DFT results

Within vdW-DF3-opt2, strontium metatantalate (Pnma, No. 62) is found to have a lattice parameter along the a axis of 11.064 Å, a cell length b of 7.644 Å and a lattice parameter c of 5.613 Å. As measured, it has a = 11.013, b = 7.632, c = 5.621 Å (diffraction, on the paper's own axes).
Eu3In2P4 (Pnnm) was studied in LDA, where its lattice parameter along the a axis equals 6.298 Å, its cell length b equals 15.542 Å and its lattice parameter c equals 4.207 Å. In the lab, it shows a = 6.699, b = 16.097, c = 4.271 Å (90 K, diffraction, on the paper's own axes).
SnSr2Se5 (P2_12_12, No. 18) was studied in revPBE, where its lattice parameter along the a axis equals 12.342 Å, its cell length b equals 17.065 Å and its lattice parameter c equals 8.880 Å. Experimentally, it has a = 12.057, b = 16.583, c = 8.639 Å (293 K, diffraction, on the paper's own axes).
Within revTPSS, Rh3Ce (Pm-3m, No. 221) is found to have a lattice parameter along the a axis of 4.005 Å. In the lab, it shows a = 4.02 Å (Cu3Au type).
Au2Zr (I4/mmm, No. 139) was studied in BEEF-vdW, where its lattice parameter along the a axis equals 3.614 Å and its lattice parameter c equals 8.948 Å. Experimentally, Au2Zr (I4/mmm) has a = 3.53 Å (MoSi2 type).
barium (Im-3m, No. 229) was studied in RPBE, where its lattice parameter along the a axis equals 5.153 Å. Experimentally, it has a = 5.025 Å (cI2).
Within r2SCAN+rVV10, TbB2 (P6/mmm) is found to have a lattice parameter along the a axis of 3.295 Å and a lattice parameter c of 3.895 Å. Experimentally, it has a = 3.28, c = 3.86 Å (hexagonal).
Within r2SCAN+rVV10, Re2C (P63/mmc) is found to have a lattice parameter along the a axis of 2.840 Å and a lattice parameter c of 9.834 Å. In the lab, it shows a = 2.842, c = 9.858 Å (powder XRD).
Within SCAN, ytterbium phosphate (I4_1/amd, No. 141) is found to have a lattice parameter along the a axis of 6.795 Å and a lattice parameter c of 5.952 Å. In experiments on YbPO4 (I41/amd), a = 6.824, c = 5.98 Å (zircon).
Within HSE06, Li2B4O7 (I41cd) is found to have a lattice parameter along the a axis of 9.468 Å and a lattice parameter c of 10.748 Å. When Li2B4O7 (I41cd) is measured, a = 9.477, c = 10.286 Å (tetragonal).
InTi2C MAX phase was studied in SCAN, where its lattice parameter along the a axis equals 3.125 Å and its lattice parameter c equals 14.057 Å. In experiments on it, a = 3.13, c = 14.06 Å (MAX phase).
iridarsenite (IrAs2) (P21/c) was studied in RPBE, where its lattice parameter along the a axis equals 6.169 Å, its cell length b equals 6.174 Å, its lattice parameter c equals 6.272 Å and its β equals 112.94 °. In the lab, it shows a = 6.055, b = 6.072, c = 6.159 Å (powder, on the paper's own axes).
Cr2K3P3S12 (P2_1/c, No. 14) was studied in r2SCAN, where its lattice parameter along the a axis equals 9.885 Å, its cell length b equals 12.411 Å, its lattice parameter c equals 19.444 Å and its β equals 113.83 °.
tetravanadium heptoxide (P-1, No. 2) was studied in r2SCAN0, where its lattice parameter along the a axis equals 5.516 Å, its cell length b equals 6.806 Å, its lattice parameter c equals 6.930 Å, its angle between the b and c axes equals 63.34 °, its β equals 71.59 ° and its interaxial angle gamma equals 76.81 °. Measurements on it find a = 5.504 Å (four-circle X-ray diffraction, on the paper's own axes).
Within vdW-DF3-opt2, alpha-strontium metasilicate (C2/c, No. 15) is found to have a lattice parameter along the a axis of 12.316 Å, a cell length b of 7.134 Å, a lattice parameter c of 10.916 Å and a β of 111.52 °. Experimentally, it has a = 12.305, b = 7.129, c = 10.861 Å (single crystal, single-crystal diffraction, on the paper's own axes).
KI (Fm-3m) was studied in HSEsol, where its lattice parameter along the a axis equals 7.024 Å. Experimentally, it has a = 7.066 Å.